Calculated properties

We ran DFT-r2SCAN on In2Ga2AlSb5 (I-4m2) and found that its formation energy is -0.2 eV/atom.
When Sc2ZrN3 (Immm) is calculated with RPA@r2SCAN, the formation energy is -2.0 eV/atom.
We ran DFT-r2SCAN on hexagonal MoHf2Ta2P5 (No. 187) and found that its formation energy is -1.0 eV/atom.
Experimentally, CuPd (Pm-3m) has a formation enthalpy of -25.3 kJ/mol. When CsCl-type CuPd is calculated with r2SCAN+rVV10 (remark: doubtful: it includes the strain energy of another functional's geometry), the formation energy is -0.1 eV/atom.
We ran WC on trigonal W3V2TaC3 (No. 156) (remark: doubtful: it includes the strain energy of another functional's geometry) and found that its formation energy is -0.3 eV/atom.
We ran PET-OMat-S (machine-learned potential) on tetragonal Pt2LuSi2 (No. 139) and found that its formation energy is -1.0 eV/atom.
When orthorhombic Cs2SICl3Br2 (No. 42) is calculated with r2SCAN+SOC (remark: doubtful: it includes the strain energy of another functional's geometry), the formation energy is -1.1 eV/atom.
When monoclinic In2MgCl4 (No. 12) is calculated with DFT-r2SCAN, the formation energy is -1.5 eV/atom.
When rhombohedral Nb2HfSi2C5 (No. 160) is calculated with DFT (LDA) (remark: doubtful: it includes the strain energy of another functional's geometry), the formation energy is 0.1 eV/atom.
We ran DFT-HSE06 on cubic AlNb3C (No. 221) (remark: doubtful: it includes the strain energy of another functional's geometry) and found that its formation energy is -0.3 eV/atom.
When hexagonal Al3Cu2Ca (No. 191) is calculated with DFT-PBEsol, the formation energy is -0.3 eV/atom.
When triclinic H2InBr5 (No. 1) is calculated with rVV10, the formation energy is -0.7 eV/atom.
We ran DFT-HSE06 on monoclinic BaSiSe3 (No. 12) and found that its formation energy is -1.3 eV/atom.
We ran DFT-PBEsol on rhombohedral Pd6InCd2MgSi2 (No. 160) and found that its formation energy is -0.5 eV/atom.
When rhombohedral BiAgLi2Br6 (No. 146) is calculated with r2SCAN+D3(BJ) (remark: doubtful: it includes the strain energy of another functional's geometry), the formation energy is -1.3 eV/atom.
We ran DFT-r2SCAN on Hg3S2Te (P63mc) and found that its formation energy is -0.2 eV/atom.
We ran DFT-PBEsol on MgPd2Cu (P4/mmm) and found that its formation energy is -0.5 eV/atom.
We ran DFT-HSE06 on tetragonal Bi4Zr4ZnMg3 (No. 107) and found that its formation energy is -0.4 eV/atom.
When tetragonal AgSrF4 (No. 140) is calculated with r2SCAN+D3(BJ) (remark: doubtful: it includes the strain energy of another functional's geometry), the formation energy is -2.8 eV/atom.
When hexagonal AgPt (No. 187) is calculated with DFT-PBEsol, the formation energy is 0.0 eV/atom.
We ran PET-OMat-S (machine-learned potential) on In3Ga3P5As (P3m1) and found that its formation energy is -0.3 eV/atom.
When cubic InCu4Sc (No. 216) is calculated with DFT-HSE06, the formation energy is -0.3 eV/atom.
We ran r2SCAN+D4 on monoclinic AlIn3Se6 (No. 8) and found that its formation energy is -0.7 eV/atom.
We ran DFT-r2SCAN on BaRhGa3 (I4mm) and found that its formation energy is -0.5 eV/atom.
When monoclinic VHfSe2Te2 (No. 10) is calculated with r2SCAN+D3(BJ), the formation energy is -0.9 eV/atom.
We ran DFT-r2SCAN on BaSr5Ga6 (Cm) and found that its formation energy is -0.5 eV/atom.
We ran SOGGA on tetragonal V4TiZr3Ge4 (No. 107) and found that its formation energy is -0.7 eV/atom.
We ran PET-OMAD-S (machine-learned potential) on orthorhombic Al2In3P4As (No. 44) and found that its formation energy is -0.3 eV/atom.
We ran SCAN+rVV10 on Rb2NbMnF6 (Fm-3m) and found that its formation energy is -2.8 eV/atom.
When Zr3Cu2AuAl3 (P-62m) is calculated with DFT (LDA), the formation energy is -0.5 eV/atom.
When CuNb2O6 (P-1) is calculated with DFT-HSE06 (remark: not the ground state), the formation energy is -2.3 eV/atom.
We ran PET-MAD-S 1.6 (machine-learned potential) on GaAsSSe3 (P1) and found that its formation energy is -0.3 eV/atom.